## C2BrNO in P-1
SevenNet-l3i5+D3(BJ) (machine-learned potential) results
lowest zone-center optical phonon frequency (negative if imaginary): 22.13 cm-1

## ordered CdBeS1.5Se0.5 in Amm2, P = 5 GPa
PBEsol results
cell volume per atom: 18.4 Å^3/atom

## ordered Ge0.5Si3.5C in R3m, biaxially strained by -1% in the (0001) plane
r2SCAN results
lowest zone-center optical phonon frequency (negative if imaginary): 85.15 cm-1

## Al3PSb2 in P3m1
PBEsol on HSE06 bands + spin-orbit coupling results
μn (directional avg., T = 300 K): 1405 cm²/(V s)
electron mobility perpendicular to the c axis at 300 K: 1565 cm²/(V s)
c-axis electron mobility at 300 K: 1085 cm²/(V s)
Tr(μh)/3 at T = 300 K: 723.0 cm²/(V s)
in-plane (ab) hole mobility at 300 K: 1004 cm²/(V s)
c-axis hole mobility at 300 K: 160.3 cm²/(V s)

## Ta-W compound TaW2 in Cmmm
PBEsol results
intrinsic resistivity at 300 K: 3.9 uOhm cm

## Ca-Eu-Zn-Ga compound Ca2EuZn2Ga in I4/mmm
r2SCAN results
computed energy band gap: 0.00 eV

## In2GaAlSb3As in P1, -2% biaxial strain in the (001) plane
PBEsol results
lowest zone-center optical phonon frequency (negative if imaginary): 43.04 cm-1

## sphalerite (zinc sulphide), -1% uniaxial strain parallel to [001]
PET-OMat-S (machine-learned potential) results
cell volume per atom: 20.2 Å^3/atom
measured: unstrained ZnS (F-43m): volume 20.51 Å³/atom (diffraction)